1. Pd$_2$NiAu (11$\bar{2}$0) in R$\bar{3}$m, #166, 4.1 Å film: HSE theoretical band gap 0.00 eV
2. ordered InAs$_{0.5}$Sb$_{0.5}$ in P4/nmm, #129: HSE theoretical band gap 0.00 eV [experimental value: InAs0.5Sb0.5 (alloy, zinc blende, F-43m): band gap 0.11 eV (film, 5 K, magneto-infrared transmission)]
3. Ba$_6$PtS$_5$ in C2/m, #12: r²SCAN theoretical band gap 2.92 eV
4. La$_2$ZnIn (110) in P4/mmm, #123, 8.0 Å film: HSE12 theoretical band gap 0.00 eV
5. Bi4P4TeS3 in Pm: r²SCAN theoretical band gap 0.00 eV
6. NbMo$_3$ (0001) in R$\bar{3}$m, #166, 5.5 Å film: r²SCAN theoretical band gap 0.00 eV
7. Sc$_4$ZrRh$_5$ (110) in P4/mmm, #123, 9.0 Å film: HSE theoretical band gap 0.00 eV
8. Ba$_6$Au$_2$Al (100) in Fmmm, #69, 8.5 Å film: HISS theoretical band gap 0.00 eV
9. Ca$_6$ZnGa in I4/mmm, #139: r²SCAN theoretical band gap 0.00 eV
10. MgLaCu2Al in I-4m2, (100) surface, 8.3 Å film: HSEsol theoretical band gap 0.00 eV
11. Zr3ZnN in Cmcm, (110) surface, 6.4 Å film: HSE theoretical band gap 0.00 eV
12. Zr3SSe5 in Cm: GW (G₀W₀@r²SCAN) theoretical band gap 1.22 eV